DFT results

* orthorhombic Ac2Au (010) (Pnma, orthorhombic): r²SCAN work function 2.9 eV
* trigonal Na3Li3Sb2 (P3m1, trigonal): HSE06 calculated least direct gap 1.54 eV
* HgSn9Se18 (C2/m): r²SCAN+rVV10 shear modulus 14 GPa, Young's modulus 37 GPa
* monoclinic LiSi8As3 (P21/m, monoclinic): r²SCAN net moment 0.0 μB per atom
* trigonal Cu11As (20-21) (P-3m1, trigonal): r²SCAN surface energy 1.3 J/m²
* Sr3Lu(BO3)3 (Cmc21): an estimate of Ce³⁺'s light (r²SCAN+U ΔSCF and a learned potential's force constants) (remark: in a strongly distorted host) estimated Stokes shift of Ce³⁺ 0.48 eV, estimated width of each of Ce³⁺'s two emission bands at 300 K 295 meV
* cubic Zr3Au4Sn4 (P-43m, cubic): r²SCAN bulk modulus 100 GPa
* tetragonal Ca2Pd7Al (P4/mmm, tetragonal): r²SCAN shear modulus 41 GPa, Young's modulus 111 GPa
* tetragonal Ga4SnSb2Te (103) (I-42m, tetragonal): r²SCAN surface energy 0.6 J/m²
* BiGaO3 (Cmc21), (100) surface: r²SCAN surface energy 0.7 J/m²
* monoclinic SrMgTe2 (P2/m, monoclinic): r²SCAN+rVV10 shear modulus 12 GPa, Young's modulus 33 GPa
* monoclinic CoAlO3 (P21/c, monoclinic): r²SCAN shear modulus 166 GPa, Young's modulus 413 GPa